First-principles data

HSE03 run on ordered W0.5Mo0.5C (space group P-6, no. 174) finished: cell volume per atom = 10.9 Å³/atom
PET-MAD-S 1.6 (machine-learned potential) run on Pt3Zr2Y (space group P4/mmm, no. 123) finished: cell volume per atom = 19.8 Å³/atom
PBE0 run on W2SO5 (space group P4mm, no. 99) finished: cell volume per atom = 19.1 Å³/atom
hybrid DFT (HSE06) run on Mo2SrGe2C (space group P4/mmm, no. 123) finished: cell volume per atom = 17.0 Å³/atom
DFT (PBEsol) run on D03 Fe3Ge, (110) plane strained biaxially by +1% finished: cell volume per atom = 11.3 Å³/atom [expt.: unstrained Fe3Ge (P63/mmc): volume 12.21 Å³/atom (diffraction)]
TM run on ZnFeCo2 (space group P4/mmm, no. 123) finished: cell volume per atom = 11.2 Å³/atom
r2SCAN+rVV10 run on Li2O (space group P-3m1, no. 164) finished: cell volume per atom = 10.3 Å³/atom [expt.: Li2O (Fm-3m): volume 8.26 Å³/atom (diffraction)]
DFT (PBEsol) run on KLa2RuO6 (space group C2/m) (remark: not the ground state) finished: cell volume per atom = 14.8 Å³/atom
DFT (r2SCAN) run on ordered Sn0.25Si0.25Ge0.5 (space group P3m1, no. 156), (0001) plane strained biaxially by +2% finished: cell volume per atom = 25.8 Å³/atom
DFT (LDA) run on ZnNiTe (space group P4/nmm, no. 129) finished: cell volume per atom = 16.3 Å³/atom
DFT (r2SCAN) run on HfTaW2Si2 (space group Fmm2) finished: cell volume per atom = 15.6 Å³/atom
MACE-MPA-0 (machine-learned potential) run on PbHf2SiO8 (space group Cmm2, no. 35) finished: cell volume per atom = 11.9 Å³/atom
HSE03 run on Al6IrNiRh4 (space group I4/mmm, no. 139) finished: cell volume per atom = 13.0 Å³/atom
GFN1-xTB (tight binding) run on Al5GaP5As (space group Cm, no. 8), at a pressure of 1 GPa finished: cell volume per atom = 21.3 Å³/atom
DFT (r2SCAN) run on In2TeN (space group P4/mmm) finished: cell volume per atom = 22.3 Å³/atom
SOGGA run on Al3B2NAs4 (space group R3m) finished: cell volume per atom = 16.1 Å³/atom
DFT (PBEsol) run on AuLa3 (space group P4/mmm, no. 123) finished: cell volume per atom = 29.5 Å³/atom
PET-OMat-S (machine-learned potential) run on Hf4N (space group Pm-3m, no. 221), uniaxial strain ε = -2.25% along [001] finished: cell volume per atom = 18.1 Å³/atom
DFT (PBEsol) run on ZnFe6Ge (space group P4/mmm, no. 123), (001) plane strained biaxially by -1.6% finished: cell volume per atom = 11.5 Å³/atom
DFT (LDA) run on AgKPo (space group P4/nmm, no. 129) finished: cell volume per atom = 30.0 Å³/atom
PET-OMat-S (machine-learned potential) run on InAgCs2Cl6 double perovskite finished: cell volume per atom = 30.3 Å³/atom [expt.: volume 28.68 Å³/atom (213 K, diffraction)]
hybrid DFT (HSE06) run on NbScO4 (space group I4_1/a, no. 88) finished: cell volume per atom = 10.9 Å³/atom
BLYP run on hcp Ni (space group P63/mmc) finished: cell volume per atom = 11.5 Å³/atom [expt.: Ni (Fm-3m): volume 10.94 Å³/atom (diffraction)]
DFT (PBEsol) run on SnHgBa (space group P-6m2, no. 187) finished: cell volume per atom = 33.2 Å³/atom [expt.: SnHgBa (P63/mmc): volume 33.17 Å³/atom (diffraction)]